Calculated properties

Al$_2$RuTi in P-6m2 was studied in PET-OMAD-S (machine-learned potential), where its volume equals 15 Å3/atom.

Within PET-MAD-S 1.6 (machine-learned potential), Pt$_2$Ta in Immm is found to have a volume of 16 Å3/atom. In experiments on Pt2Ta (Cmcm), the volume is 15.90 Å³/atom (diffraction).

anti-rutile NTi$_2$ (-1.5% axial strain in the [110] direction) was studied in PET-OMat-S (machine-learned potential), where its volume equals 12 Å3/atom. As measured, unstrained NTi2 (P42/mnm) has a volume of 12.37 Å³/atom (diffraction).

Within OFR2, B$_2$CrW in Amm2 is found to have a volume of 9 Å3/atom.

BrLi$_{10}$N$_3$ in P-6m2 (biaxially strained by +1% in the (0001) plane) was studied in PBEsol, where its volume equals 13 Å3/atom.

wurtzite CdTe in P63mc (+0.75% biaxial strain in the (11-20) plane) was studied in PBEsol, where its volume equals 35 Å3/atom. In the lab, unstrained CdTe (F-43m) shows a volume of 34.01 Å³/atom (diffraction).

Within r2SCAN, ZnSiAs2 in R3m (-2% biaxial strain in the (11-20) plane) is found to have a volume of 21 Å3/atom.

Ag$_3$AuPd$_4$ in R-3m was studied in EAM (force field), where its volume equals 16 Å3/atom.

Within r2SCANh, Ga3AlBP5 in R3m (-2.25% uniaxial strain along [11-20]) is found to have a volume of 18 Å3/atom.

Within PET-OMat-S (machine-learned potential), Cd$_4$MgSe$_5$TeZn in Cm is found to have a volume of 29 Å3/atom.

SrCaYAgSe4 in P2/m was studied in rev-vdW-DF2, where its volume equals 26 Å3/atom.

TiTa2Cr in P4/mmm was studied in MACE-MPA-0 (machine-learned potential), where its volume equals 16 Å3/atom.